DFT results

MACE-MPA-0 (machine-learned potential) gives ordered Si0.375Ge0.625 (space group R3m) ((0001)-plane biaxial strain: +1.5%) a volume of 22.7 Å³ per atom. GAM gives In3Ga4Sb3As4 (space group R3m) (under an applied pressure of 6 GPa) a volume of 27.1 Å³ per atom. MACE-MPA-0 (machine-learned potential) predicts that ordered Al2Te1.5Se1.5 (space group Cm) has a volume of 30.8 Å³ per atom. PET-MAD-S 1.6 (machine-learned potential) gives Sr4Sc2C (space group I4_1/amd) (under an applied pressure of 1.5 GPa) a volume of 33.0 Å³ per atom. DFT (r2SCAN) gives Mg2RuH6 (space group Fm-3m) a volume of 8.0 Å³ per atom. GFN1-xTB (tight binding) predicts that Pt7Cu (space group Fm-3m) ([111] axis strained uniaxially by -2%) has a volume of 16.8 Å³ per atom. Measurements on unstrained Pt7Cu (Fm-3m) find a volume of 14.77 Å³/atom (diffraction). DFT (r2SCAN) predicts that rubidium germanium chloride (space group Pmn2_1) has a volume of 29.7 Å³ per atom. As measured, RbGeCl3 (P21/m) has a volume of 30.86 Å³/atom (diffraction). DFT (r2SCAN) predicts that TaIrCo4 (space group F-43m) ((001)-plane biaxial strain: -0.75%) (remark: doubtful) has a volume of 12.2 Å³ per atom. DFT (r2SCAN) gives RuGaCl6 (space group R-3) ((0001)-plane biaxial strain: -3%) a volume of 20.0 Å³ per atom. LAK gives CrCo2PdN (space group P4/mmm) ([001] axis strained uniaxially by +2.4%) a volume of 12.4 Å³ per atom. DFT (r2SCAN) gives Fe3Co3Ni (space group Fmm2) a volume of 11.3 Å³ per atom. MS-PBEl predicts that ZrNbSi2Sb2 (space group P4mm) has a volume of 19.1 Å³ per atom. DFT (PBEsol) gives LiYTi2O6 (space group R3) a volume of 10.8 Å³ per atom. HSE06+D3 predicts that C6H3I2NSe3 (space group P-1) has a volume of 19.5 Å³ per atom. HSEsol predicts that ZrScTi2V2Ru2 (space group P-4m2) has a volume of 16.0 Å³ per atom. DFT (PBEsol) gives VMn2Ge (space group P4/mmm) ((100)-plane biaxial strain: +1.2%) a volume of 11.7 Å³ per atom. EAM (force field) gives Ti2W7 (space group P-3m1) ([1-100] axis strained uniaxially by +2.4%) a volume of 16.5 Å³ per atom. hybrid DFT (HSE06) predicts that BaSr2Ca3 (space group P4/mmm) ((100)-plane biaxial strain: +1%) has a volume of 52.4 Å³ per atom. DFT (r2SCAN) gives PbTaNbO6 (space group P-1) (ordered P-1 structure with 67% unlike-atom pairs) a volume of 14.9 Å³ per atom. r2SCAN-L gives delta-WN (space group P-6m2) (+3% uniaxial strain along [0001]) a volume of 10.5 Å³ per atom. In experiments on unstrained WN (P-6m2), the volume is 10.23 Å³/atom (diffraction). hybrid DFT (HSE06) predicts that Rh6AgCu (space group C2/m) has a volume of 13.7 Å³ per atom. MS-B86bl gives Hf3Rh2AuAl3 (space group P-62m) a volume of 17.2 Å³ per atom. rigid-ion Morse (force field) predicts that BaCaSn2O6 (space group R32) has a volume of 13.4 Å³ per atom. AM05 predicts that LaIr2GaSi (space group I4mm) has a volume of 17.8 Å³ per atom. DFT (r2SCAN) gives NaLiCrO4 (space group I-4) a volume of 14.8 Å³ per atom. DFT (r2SCAN) gives SrSc2HfO6 (space group R-3) a volume of 14.0 Å³ per atom. DFT (r2SCAN) gives Al6NPAs4 (space group Pm) a volume of 19.9 Å³ per atom. hybrid DFT (HSE06) gives MgAuB4 (space group P6/mmm) a volume of 9.9 Å³ per atom. DFT (r2SCAN) gives titanium monoboride (space group Pnma) ((010)-plane biaxial strain: +1.2%) a volume of 10.8 Å³ per atom. Measurements on unstrained TiB (Pnma) find a volume of 10.67 Å³/atom (diffraction). SCAN gives Co2GaGe (space group Fm-3m) ([111] axis strained uniaxially by +1.5%) a volume of 11.7 Å³ per atom. PET-OMAD-S (machine-learned potential) gives Pb2Sn2HgTe5 (space group P1) a volume of 31.1 Å³ per atom. PET-OMAD-S (machine-learned potential) predicts that LaInGa (space group P6_3/mmc) has a volume of 25.1 Å³ per atom.